NaAgBaMnV2O8 (space group P3m1) was studied in GGA-PBEsol, where its highest spin magnetic moment among all atomic sites equals 4.205 μB.
Within OFR2, neptunium trifluoride (space group P6<sub>3</sub>/m, no. 176) is found to have a highest spin magnetic moment among all atomic sites of 3.934 μB.
Within PBEsol+SOC, In2PbFeCl6 (space group R-3) is found to have a highest spin magnetic moment among all atomic sites of 3.447 μB and a maximum magnitude of the site-projected orbital moment of 0.259 μB.
Within HSE06 hybrid DFT, beta-Mn2V2O7 (space group C2/m) (-1.6% biaxial strain in the (001) plane) is found to have a highest spin magnetic moment among all atomic sites of 4.362 μB, a strain energy of 2.141 meV/atom and a mean in-plane stress σ<sub>∥</sub> (positive = tensile) of -1.646 GPa. Measurements on unstrained Mn2V2O7 (alpha, triclinic, P-1) find an ordered moment of 5.19 μB (single crystal, for Mn, 4 K, single-crystal neutron diffraction refinement).
indium cobalt iodide (InCoI<sub>3</sub>) (space group C2/m, no. 12) (in the InMnI<sub>3</sub> lattice) was studied in HSE06 hybrid DFT, where its highest spin magnetic moment among all atomic sites equals 2.580 μB.
Within vdW-DF-cx, MgMn2NbO6 (space group P1) is found to have a highest spin magnetic moment among all atomic sites of 4.297 μB.
Within HSE06 hybrid DFT, Ce<sub>2</sub>HfN<sub>2</sub>S<sub>2</sub> (space group I4/mmm, no. 139) is found to have a highest spin magnetic moment among all atomic sites of 0.977 μB.
cadmium manganese selenide (CdMnSe<sub>2</sub>) (space group Cm, no. 8) was studied in DFT-LDA, where its highest spin magnetic moment among all atomic sites equals 4.050 μB.
F<sub>2</sub>I<sub>2</sub>Ru (space group Cmmm, no. 65) was studied in MS-PBEl (remark: not the ground state), where its highest spin magnetic moment among all atomic sites equals 0.949 μB.
O<sub>5</sub>Pr<sub>2</sub>S<sub>2</sub>Zr<sub>2</sub> (space group I4/mmm, no. 139) (biaxial ε<sub>∥</sub> = -3%, (001) plane) was studied in GGA-PBEsol, where its highest spin magnetic moment among all atomic sites equals 1.888 μB, its strain energy equals 19.72 meV/atom and its mean in-plane stress σ<sub>∥</sub> (positive = tensile) equals -6.128 GPa.
Within r2SCAN meta-GGA, AuCu3-type Ga<sub>3</sub>Np is found to have a highest spin magnetic moment among all atomic sites of 3.562 μB. Experiment gives it an ordered moment of 1.5 μB (for Np, Mössbauer spectroscopy).
Within SCAN, C10H24N2NiO6 (space group C2) (at 4 GPa) is found to have a highest spin magnetic moment among all atomic sites of 1.670 μB.
Within SOGGA, intermetallic FePd<sub>3</sub> (space group Pmmn, no. 59) (ferromagnetic alignment) is found to have a highest spin magnetic moment among all atomic sites of 3.223 μB. In experiments on FePd3 (Pm-3m), the ordered moment is 2.86 μB (for Fe, ordered alloy, neutron diffraction).
tungsten vanadium tin sulfide (W<sub>2</sub>VSnS<sub>8</sub>) (space group Imm2, no. 44) (biaxial ε<sub>∥</sub> = -0.75%, (010) plane) was studied in HSE12s, where its highest spin magnetic moment among all atomic sites equals 1.643 μB.
magnesium vanadium oxide (MgV<sub>5</sub>O<sub>12</sub>) (space group C2, no. 5) (+2% [100] uniaxial strain, lateral dimensions fixed) was studied in r2SCAN meta-GGA, where its highest spin magnetic moment among all atomic sites equals 1.776 μB, its strain energy equals 2.001 meV/atom and its uniaxial stress σ (positive in tension) equals 2.379 GPa.
Within HSE06 hybrid DFT, BaCoLaO<sub>6</sub>Ru (space group I-4, no. 82) is found to have a highest spin magnetic moment among all atomic sites of 2.707 μB.